ordered Zr$_{0.5}$Ti$_{0.5}$Co (space group Fm$\bar{3}$m); GGA-PBEsol; elastic Debye temperature 295.4 K
Ta$_{2}$InScO$_{8}$ (space group P2); SevenNet-l3i5 (machine-learned potential); lowest optical phonon at the zone centre (negative if imaginary) 101.5 cm⁻¹
TlCuPdZr (space group F$\bar{4}$3m); GGA-PBEsol; formation energy -0.32 eV per atom
C18H12Br4 (space group P-1), at 6 GPa; r²SCAN+D3(BJ); lowest optical phonon at the zone centre (negative if imaginary) 57.11 cm⁻¹
Ir$_{6}$CrMo (space group P4/mmm), -1.5% [100] uniaxial strain; GGA-PBEsol; net magnetic moment 0.23 μB per atom
zinc-blende MgSe (space group F-43m), +3.38% shear strain between [001] and [110]; PBEsol+D3; hole mass (harmonic mean over directions) 0.520 m_e; energy relative to the unstrained cell 2.099 meV/atom; shear stress 0.762 GPa
InFeLa$_{2}$ (space group P4/mmm); r²SCAN (remark: doubtful: it relaxed to a cell whose proportions differ from the given one's by over 8%); formation energy -0.12 eV per atom
Fe5CoSi2 (space group P-4m2); GGA-PBEsol; formation energy -0.42 eV per atom
InAlPAs (space group Pmn21), on the lattice of InGaPAs; GGA-PBEsol; lowest optical phonon at the zone centre (negative if imaginary) 61.02 cm⁻¹
Co$_{4}$Nb$_{2}$Si$_{3}$ (space group P$\bar{3}$m1); DFT-LDA; formation energy -0.36 eV per atom
NiFe$_{3}$ (space group P2/m), under uniaxial strain of +2% in the [100] direction, other dimensions fixed; GGA-PBEsol; density of states within about 0.2 eV of the Fermi level 0.968 states/eV per atom; mean Fermi velocity 2.739 10⁵ m/s; spin polarisation near the Fermi level -45.16 %; largest spin moment on one atom 2.501 μB; uniaxial stress, positive in tension 7.094 GPa
YRu2AsP (space group I4mm); GGA-PBEsol; lowest optical phonon at the zone centre (negative if imaginary) 99.57 cm⁻¹
NiCo$_{3}$Nb$_{2}$Si$_{4}$ (space group P$\bar{4}$m2); GGA-PBEsol; net magnetic moment 0.05 μB per atom
Cu2CdSnSeTe3 (space group Cm), -3% uniaxial strain along [100], other dimensions held; GGA-PBEsol; calculated band gap 0.00 eV
SnMg$_{5}$S$_{4}$Te$_{2}$ (space group P3m1); MS0; mean electron effective mass 1.08 electron masses
GaAgSO (space group P1), P1 atomic arrangement with 60% mixed pairs; r²SCAN; mean electron effective mass 0.20 electron masses
yttrium sesquioxide (Y$_{2}$O$_{3}$) (space group Pbca); PET-OMat-S (machine-learned potential); volume 14.5 Å³ per atom [experiment: Y2O3 (Ia-3): volume = 14.90 Å³/atom (295 K, diffraction)]
Co$_{6}$BGe$_{2}$ (space group P$\bar{6}$2m); r²SCAN; density of states within about 0.2 eV of the Fermi level 0.727 states/eV per atom; spin polarisation near the Fermi level -68.23 %; largest spin moment on one atom 1.322 μB
intermetallic Ce2PdIn8 (space group P4/mmm, No. 123), -1.5% uniaxial strain along [100]; r²SCAN; density of states within about 0.4 eV of the Fermi level 0.841 states/eV per atom; spin polarisation near the Fermi level 49.31 %; largest spin moment on one atom 0.864 μB
NiPtMoV (space group Pmmm); r²SCAN; formation energy -0.29 eV per atom
C$_{3}$H$_{6}$NSb (space group C2/c), under 1 GPa pressure; DD-RSH-CAM; calculated smallest direct gap 5.511 eV
SbS$_{2}$ (space group C2/m); HSE06+D3; density 4.246 g/cm³; mean distance to the nearest neighbour 2.313 Å; lattice constant a 15.18 Å; lattice constant b 3.893 Å; lattice constant c 11.81 Å; β of the conventional cell 123.6 °
Pb$_{4}$Pt$_{4}$PdNi$_{3}$ (space group Cm); r²SCAN; volume 17.8 Å³ per atom
NaFeAlH6 (space group P312), +0.75% biaxial strain in the (0001) plane; GLLB-SC; calculated band gap 2.85 eV